We ran MACE-MPA-0+D3(BJ) (machine-learned potential) on InAl₂GaO₆ (space group Cm) and found that its atomic volume is 11.1 Å³ per atom. When CoCu (space group P6̄m2) is calculated with GGA-PBEsol, the atomic volume is 10.9 Å³ per atom. We ran GGA-PBE on Nb₄FeSi (space group P4/mcc) and found that its atomic volume is 16.1 Å³ per atom. We ran GGA-PBEsol on ordered NbAs₀.₅P₀.₅ (space group Imm2) and found that its atomic volume is 16.3 Å³ per atom. We ran rigid-ion Morse (force field) on cubic strontium titanate (space group Pm3̄m) and found that its atomic volume is 12.1 Å³ per atom. In the lab, it shows a volume of 11.91 Å³/atom (diffraction). When ordered Si₀.₃₇₅Ge₀.₆₂₅ (space group P1) is calculated with Tersoff (force field), the atomic volume is 19.9 Å³ per atom. When Mo (space group Im-3m) is calculated with WC, the atomic volume is 15.4 Å³ per atom. In the lab, Mo (Im-3m) shows a volume of 15.57 Å³/atom (diffraction). When Cd₃HgS₂Se₂ (space group Cm) is calculated with PET-OMAD-S+D3(BJ) (machine-learned potential), the atomic volume is 25.7 Å³ per atom. We ran r2SCAN+D3(BJ)-ATM on AlGaB10N10As2 (space group P1) and found that its atomic volume is 12.5 Å³ per atom. When γ-copper(I) bromide (space group F4̄3m) is calculated with LDA, the atomic volume is 21.3 Å³ per atom. Measurements on CuBr (F-43m) find a volume of 23.03 Å³/atom (diffraction). When MgZn₃SSeTe₂ (space group Pm) is calculated with AM05, the atomic volume is 26.1 Å³ per atom. When KBa3 (space group P63/mmc) is calculated with GGA-PBEsol, the atomic volume is 61.8 Å³ per atom. We ran GGA-PBE on HfSn₃O₈ (space group C2) and found that its atomic volume is 25.6 Å³ per atom. When KScO₂ (space group R3̄m) is calculated with SevenNet-l3i5 (machine-learned potential), the atomic volume is 14.1 Å³ per atom. When YNbO4 (space group Imm2) is calculated with r²SCAN, the atomic volume is 21.9 Å³ per atom. When YNbO4 (C2/c) is measured, the volume is 12.22 Å³/atom (diffraction). We ran r2SCAN+rVV10 on ilmenite-type LiNbO3 (space group R-3) and found that its atomic volume is 11.0 Å³ per atom. Experiment gives LiNbO3 (R-3) a volume of 11.26 Å³/atom (diffraction). We ran PET-OMat-S (machine-learned potential) on Au₃AgIn (space group P3m1) and found that its atomic volume is 21.0 Å³ per atom. We ran SevenNet-0+D3(BJ) (machine-learned potential) on La2O2Se (space group P-3m1) and found that its atomic volume is 20.3 Å³ per atom. As measured, La2O2Se (P-3m1) has a volume of 20.44 Å³/atom (diffraction). We ran MS2 on CuRh (space group P4/mmm) and found that its atomic volume is 12.7 Å³ per atom. We ran PBE+D3(BJ) on Pb₃SnI₈ (space group P2/m) and found that its atomic volume is 41.8 Å³ per atom. We ran PET-OMAD-S (machine-learned potential) on Ag2MgZn3 (space group Cmcm) and found that its atomic volume is 15.8 Å³ per atom. When AuAlTe₂ (space group Cm) is calculated with GGA-PBEsol, the atomic volume is 30.2 Å³ per atom. When Mg₂CaSn₂S₅ (space group I4/mmm) is calculated with GGA-PBE, the atomic volume is 22.2 Å³ per atom. We ran PBE+D3(BJ) on BiSbTe₃ (space group P2/m) and found that its atomic volume is 32.6 Å³ per atom. We ran GGA-PBEsol on ordered In₀.₂₅Ga₀.₇₅Sb (space group P4̄3m) and found that its atomic volume is 30.0 Å³ per atom. We ran PET-MAD-S 1.6 (machine-learned potential) on CdAl2Se4 (space group Fd-3m) and found that its atomic volume is 22.9 Å³ per atom. As measured, CdAl2Se4 (I-4) has a volume of 25.20 Å³/atom (diffraction). We ran GGA-PBE on SnSi₅ (space group Cm) and found that its atomic volume is 22.6 Å³ per atom. When Na₂Zn₃Te₄ (space group P4̄3m) is calculated with SevenNet-0 (machine-learned potential), the atomic volume is 30.8 Å³ per atom. When NiCu₆ (space group C2/m) is calculated with EAM (force field), the atomic volume is 11.8 Å³ per atom. When ZnTlGaO4 (space group R3m) is calculated with MACE-MPA-0+D3(BJ) (machine-learned potential), the atomic volume is 12.6 Å³ per atom. When MnP-type PtGe (space group Pnma) is calculated with MACE-MPA-0 (machine-learned potential), the atomic volume is 16.8 Å³ per atom. Measurements on it find a volume of 16.14 Å³/atom (diffraction). When Bi₂Sb₂SeTe₅ (space group C2/m) is calculated with PET-MAD-S 1.6+D3(BJ) (machine-learned potential), the atomic volume is 33.0 Å³ per atom.